- Cs2AuCuSe2 (space group No. 12): DSH calculated maximum bandgap in the neighbourhood of the Fermi energy 3.682 eV, calculated energy gap between occupied and unoccupied states 3.682 eV
- Rb2PuO2Cl4 (space group No. 12), N at the O position, N doping level: 25%: HSE06 (remark: doubtful) calculated maximum bandgap in the neighbourhood of the Fermi energy 2.218 eV
- MgSnAt4, neutral Sn vacancy defect in a sheet, 36-atom supercell: rMS-RPBEl calculated maximum bandgap in the neighbourhood of the Fermi energy 1.937 eV, calculated energy gap between occupied and unoccupied states 0.000 eV
- In3Ga5N8 (space group No. 8), Ge at the In position (site 2 of 3), 1 of 6 replaced: optB88-vdW calculated maximum bandgap in the neighbourhood of the Fermi energy 0.837 eV, calculated energy gap between occupied and unoccupied states 0.000 eV
- Mg4CdTe5 (space group No. 160), neutral Te vacancy defect (site 3 of 5), 30-atom supercell: r2SCAN+D3(BJ) calculated maximum bandgap in the neighbourhood of the Fermi energy 1.693 eV, calculated energy gap between occupied and unoccupied states 1.693 eV
- SrB2MnO6 (space group No. 148): MS1 calculated maximum bandgap in the neighbourhood of the Fermi energy 2.727 eV, calculated energy gap between occupied and unoccupied states 2.727 eV
- La3Mn2Sb3O14 (space group No. 166), Cu at the Mn position (8-fold site), 1 of 4 replaced: CAM-B3LYP (remark: doubtful) calculated maximum bandgap in the neighbourhood of the Fermi energy 3.399 eV
- chalcopyrite cadmium silicon phosphide, Cu at the Si position, 1 of 10 replaced: HSEsol (remark: doubtful: the moment doesn't fit the electron count, so bands are partly filled on this k-mesh) calculated maximum bandgap in the neighbourhood of the Fermi energy 1.335 eV, calculated energy gap between occupied and unoccupied states 0.000 eV, total spin magnetic moment of the cell 0.750 Bohr magnetons, largest local spin magnetic moment μ_spin 0.132 Bohr magnetons [experimental value: undoped CdSiP2 (I-42d): band gap 2.2 eV]
- Pb2Cd2S3Te (space group No. 6): TASK calculated maximum bandgap in the neighbourhood of the Fermi energy 2.077 eV, calculated energy gap between occupied and unoccupied states 2.077 eV
- Li2UMo2O10 (space group P-1), neutral O vacancy (site 1 of 5), 30-atom cell: HSEsol calculated maximum bandgap in the neighbourhood of the Fermi energy 2.474 eV, calculated energy gap between occupied and unoccupied states 2.185 eV
- Ti5Pt5Ge3Si2 (space group No. 44), neutral Pt vacancy defect (site 2 of 3), 30-atom supercell: rSCAN calculated maximum bandgap in the neighbourhood of the Fermi energy 0.604 eV, calculated energy gap between occupied and unoccupied states 0.604 eV
- GaAl5P3Sb3 (space group No. 6): DD-r2SCANH calculated maximum bandgap in the neighbourhood of the Fermi energy 1.198 eV, calculated energy gap between occupied and unoccupied states 1.198 eV
- RbMnI3 (space group No. 2), neutral Li at an interstitial site, 30-atom supercell: DD-RSH-CAM calculated maximum bandgap in the neighbourhood of the Fermi energy 4.013 eV, calculated energy gap between occupied and unoccupied states 1.328 eV, total spin magnetic moment of the cell 1 Bohr magnetons, largest local spin magnetic moment μ_spin 4.790 Bohr magnetons
- Ir8SnP23 (space group No. 6): HSE06 calculated maximum bandgap in the neighbourhood of the Fermi energy 0.447 eV, calculated energy gap between occupied and unoccupied states 0.000 eV
- YGaAl2N4 (space group No. 6): PBEsol calculated maximum bandgap in the neighbourhood of the Fermi energy 2.061 eV, calculated energy gap between occupied and unoccupied states 2.061 eV
- Mg2InCr3S8 (space group No. 166), Ag at the Mg position, 1 of 4 replaced: HSE06 (remark: not the ground state) calculated maximum bandgap in the neighbourhood of the Fermi energy 1.421 eV, calculated energy gap between occupied and unoccupied states 0.000 eV, total spin magnetic moment of the cell 17 Bohr magnetons, largest local spin magnetic moment μ_spin 3.060 Bohr magnetons
- indium sulfide (space group No. 141): HSE06 calculated maximum bandgap in the neighbourhood of the Fermi energy 1.879 eV, calculated energy gap between occupied and unoccupied states 1.879 eV [experimental value: band gap 2.0 eV (beta, tetragonal, single crystal, optical absorption)]
- CrIn2SbO8 (space group No. 65), F at the O position (next to 1 Cr), 1 of 16 replaced: r2SCAN (remark: doubtful) calculated maximum bandgap in the neighbourhood of the Fermi energy 0.671 eV, calculated energy gap between occupied and unoccupied states 0.039 eV
- Ga3Al3PAs5 (space group P1), neutral As vacancy (site 1 of 5), 24-atom cell: HSE06 calculated maximum bandgap in the neighbourhood of the Fermi energy 0.213 eV, calculated energy gap between occupied and unoccupied states 0.000 eV
- HgZn7S8 (space group No. 8), neutral Cu at an interstitial site, 32-atom supercell: HSE06 calculated maximum bandgap in the neighbourhood of the Fermi energy 1.598 eV, calculated energy gap between occupied and unoccupied states 0.000 eV
- RbCrCl3 (space group No. 15): HSE06 (remark: not the ground state) calculated maximum bandgap in the neighbourhood of the Fermi energy 3.210 eV, calculated energy gap between occupied and unoccupied states 3.210 eV, largest local spin magnetic moment μ_spin 3.714 Bohr magnetons
- SnGeSi10 (space group No. 25): TPSSh calculated maximum bandgap in the neighbourhood of the Fermi energy 0.776 eV, calculated energy gap between occupied and unoccupied states 0.776 eV
- MgCdHg3S5 (space group No. 160): N12 calculated maximum bandgap in the neighbourhood of the Fermi energy 0.445 eV, calculated energy gap between occupied and unoccupied states 0.445 eV
- Ba2Nb2O7 (space group No. 4), Cs at the Ba position (12-fold site), 1 of 8 replaced: PBEsol calculated maximum bandgap in the neighbourhood of the Fermi energy 3.021 eV, calculated energy gap between occupied and unoccupied states 0.000 eV
- FeSeS (space group No. 14): HSE06 calculated maximum bandgap in the neighbourhood of the Fermi energy 2.243 eV, calculated energy gap between occupied and unoccupied states 2.243 eV
- Tl2SeCl2Br4 (space group No. 87), neutral Br-on-Cl antisite defect, 36-atom supercell: HSE06 calculated maximum bandgap in the neighbourhood of the Fermi energy 2.378 eV, calculated energy gap between occupied and unoccupied states 2.378 eV
- cubic double perovskite strontium aluminum tantalate, Ir at the Al position, 1 of 4 replaced: AM05 calculated maximum bandgap in the neighbourhood of the Fermi energy 2.516 eV, calculated energy gap between occupied and unoccupied states 2.516 eV
- K2Sb2SeTe3 (space group No. 1): HSE06 calculated maximum bandgap in the neighbourhood of the Fermi energy 1.540 eV, calculated energy gap between occupied and unoccupied states 1.540 eV
- Cd2SnSe4 (space group No. 82), Cr at the Sn position, 1 of 5 replaced: HSE06 calculated maximum bandgap in the neighbourhood of the Fermi energy 1.654 eV, calculated energy gap between occupied and unoccupied states 1.654 eV, total spin magnetic moment of the cell 2 Bohr magnetons, largest local spin magnetic moment μ_spin 2.538 Bohr magnetons
- InGaN2 (space group Cm): PBEsol calculated maximum bandgap in the neighbourhood of the Fermi energy 0.429 eV, calculated energy gap between occupied and unoccupied states 0.429 eV [experimental value: In0.5Ga0.5N (alloy, wurtzite, P63mc): band gap 1.75 eV (film, 295 K, optical absorption)]
- RbCrC2O6 (space group No. 148): evGW0@r2SCAN calculated maximum bandgap in the neighbourhood of the Fermi energy 5.908 eV, calculated energy gap between occupied and unoccupied states 5.908 eV
- Li2TlI3 (space group No. 115): PBEsol calculated maximum bandgap in the neighbourhood of the Fermi energy 2.685 eV, calculated energy gap between occupied and unoccupied states 2.685 eV